First-principles data

Cu5Si (space group Cmmm)
functional: r2SCAN
atomic volume: 11.5 Å^3/atom

Cr3SnGe2 (space group P6/mmm)
functional: vdW-DF-C09
density of states within about 0.2 eV of the Fermi energy: 0.907 states/eV per atom

Co2CuSi2 (space group P4/mbm)
functional: PBEsol
density of states within about 0.2 eV of the Fermi energy: 0.307 states/eV per atom
modulus of rigidity (Hill average): 94.42 GPa
Hill-averaged Young's modulus: 247.4 GPa
elastic modulus C11: 315.6 GPa
elastic modulus C12: 190.1 GPa
elastic modulus C13: 130.8 GPa

SiC (space group Cmmm), +6.75% shear strain between [010] and [100]
functional: LDA
calculated electronic band gap: 0.00 eV
experiment: unstrained SiC (4-layer polytype, P63mc): band gap = 3.27 eV (optical)

chalcopyrite CuGaS2 (space group I-42d), +1.5% biaxial strain in the (001) plane, other dimensions held
functional: r2SCAN
E_strained − E_unstrained: 4.709 meV per atom
half-trace of the in-plane stress tensor (compression negative): 2.601 GPa

Zn (space group Fm-3m)
functional: PBEsol
density of states within about 0.2 eV of the Fermi energy: 0.301 states/eV per atom
average electron speed at the Fermi level: 14.49 10⁵ m/s

SrZn2AlSi (space group Imm2)
functional: PET-OMat-S (machine-learned potential)
K_0: 57 GPa

TaMo3Au2 (space group Amm2)
functional: r2SCAN
remark: doubtful: the cell and its end members may not have kept one structure
Ta2Au–Mo2Au mixing energy (Fmmm endmembers as reference): -43.01 meV per atom

YScGe2 (space group Amm2)
functional: WC
calculated electronic band gap: 0.00 eV

Hf2C (space group Fd-3m)
functional: r2SCAN
Poisson's ratio (Voigt–Reuss–Hill average): 0.277
longitudinal acoustic velocity (polycrystalline average): 4.614 km/s
shear sound speed (polycrystalline): 2.563 km/s
elastic-constant Debye temperature T_D: 334.6 K

ScHf5 (space group P-62m)
functional: PBEsol
atomic volume: 21.7 Å^3/atom

BaAgGaGe2 (space group I-4m2)
functional: PET-MAD-S 1.6 (machine-learned potential)
atomic volume: 22.8 Å^3/atom

ZrRhPdCu (space group Pmmm)
functional: PBEsol
shear sound speed (polycrystalline): 2.934 km/s
elastic-constant Debye temperature T_D: 397.9 K

BaSr3O4 (space group Pm-3m), +2% (001) biaxial strain, out-of-plane dimension fixed
functional: SevenNet-0 (machine-learned potential)
remark: without LO-TO splitting
ω_max(Γ): 272 cm^-1

SiGeO4 (space group I-4m2)
functional: r2SCAN
formation enthalpy: -2.24 eV/atom

La3O4At (space group P4/mmm)
functional: r2SCAN
atomic volume: 21.5 Å^3/atom

Y4AsS3 (space group I4/mmm), on the lattice of Y4SbS3
functional: HSE12s
density of states within about 0.2 eV of the Fermi energy: 0.371 states/eV per atom

CoNi3Cu2 (space group P3m1)
functional: PBEsol
K_0: 211 GPa

ScMn2Si2 (space group I4/mmm), keeping the DyMn2Si2 lattice
functional: HSE06
magnetization M: 1.57 Bohr magnetons per atom

NbW3 (space group P4/mmm)
functional: r2SCAN
atomic volume: 16.3 Å^3/atom

MgCd2Sn (space group P4/mmm)
functional: HSE06
calculated electronic band gap: 0.00 eV

Sc3RhNi2 (space group P4/mmm)
functional: r2SCAN
formation enthalpy: -0.68 eV/atom

GePb2Te3 (space group P-3m1), 2 GPa
functional: r2SCAN
remark: without LO-TO splitting
ω_max(Γ): 146 cm^-1

LaRu2Al2 (space group I4/mmm), keeping the LaRu2Ga2 lattice
functional: LDA+SOC
density of states within about 0.2 eV of the Fermi energy: 0.596 states/eV per atom

AlTaO4 (space group F-43m)
functional: OFR2
calculated electronic band gap: 4.95 eV

Rb2LaScS4 (space group P-3m1)
functional: optB86b-vdW
formation enthalpy: -1.95 eV/atom

L12 TiCo3
functional: AM05+SOC
magnetization M: 0.67 Bohr magnetons per atom

Ge2TeSe4S2 (space group C2), under uniaxial strain of -1% in the [010] direction
functional: LDA
atomic volume: 22.3 Å^3/atom

Ca2CuO2Cl (space group R-3m)
functional: PET-OMAD-S+D3(BJ) (machine-learned potential)
K_0: 70 GPa

post-perovskite MgGeO3 (space group Cmcm)
functional: revPBE0
calculated electronic band gap: 5.44 eV
experiment: MgGeO3 (Pbca): optical gap = 5.68 eV (polycrystal, 295 K, diffuse reflectance)

Bi2Se3 (space group P21/m), -3% biaxial strain in the (100) plane
functional: HSE06
calculated electronic band gap: 1.56 eV
experiment: unstrained Bi2Se3 (tetradymite, R-3m): band gap = 0.27 eV (298 K)

LuAgOSe (space group P4/nmm)
functional: PBEsol
atomic volume: 17.1 Å^3/atom